- CsTlMg2Cl6 in P-6m2: PET-OMAD-S (machine-learned potential) maximum zone-centre vibrational frequency of the computational cell 383.7 1/cm
- ω-titanium (11-20), 11.3 Å film: PBEsol mean nearest-neighbour (NN) spacing 2.631 Å, slab thickness between the outermost nuclei 8.911 Å, shortest interatomic contact 2.542 Å
- MnCo (11-20) in P-6m2, 4.9 Å film: LDA (remark: doubtful: it includes the strain energy of another functional's geometry) surface formation energy 4.02 J m⁻²
- B27 titanium monosilicide (100), 16.3 Å film: PBEsol (remark: doubtful: it includes the strain energy of another functional's geometry) surface formation energy 2.56 J m⁻²
- In2Ga3AlSb4As2 in Cm: PET-OMat-S (machine-learned potential) mean atomic volume 30.0 Å3/atom
- beta-Ga2O3 in C2/m, (100) surface, 17.9 Å film: PW91 CBM depth below vacuum 4.81 eV; vs measured: electron affinity 4 eV (single crystal, (100) face, photoemission spectroscopy)
- HfZr2N3 in P-3m1, V_{N}⁰ (next to 3 Hf and 3 Zr), 24-atom cell: PBEsol density of electronic states g(E) within roughly 0.4 eV on either side of the Fermi level 0.350 states/eV per atom
- niobium disulfide (NbS2) in P-3m1: vdW-DF density of electronic states g(E) within roughly 0.2 eV on either side of the Fermi level 0.688 states/eV per atom, Fermi velocity averaged over the Fermi surface 3.908 10⁵ m/s
- α-lithium oxide, Zn_{Li}, 1 in 16: PBE+D3 (remark: doubtful: it includes the strain energy of another functional's geometry) ΔE_sub 3.84 eV
- hexagonal copper(II) sulfide, V_{S}⁰ (4-fold site), 36-atom cell, S-rich: PBE+D4 (remark: doubtful: it includes the strain energy of another functional's geometry) E_form 2.23 eV
- GaVC2 in Cm, W_{V} (site 3 of 5), 20% W: PBEsol computed widest gap in the density of states around E_F 0.313 eV, computed energy of the lowest unoccupied state relative to the highest occupied state 0.000 eV
- Hf2S3Se in P3m1, under -1.5% of biaxial strain in the (0001) plane: PBE+D3(BJ) length of lattice vector a 3.578 Å, unit-cell parameter c 11.74 Å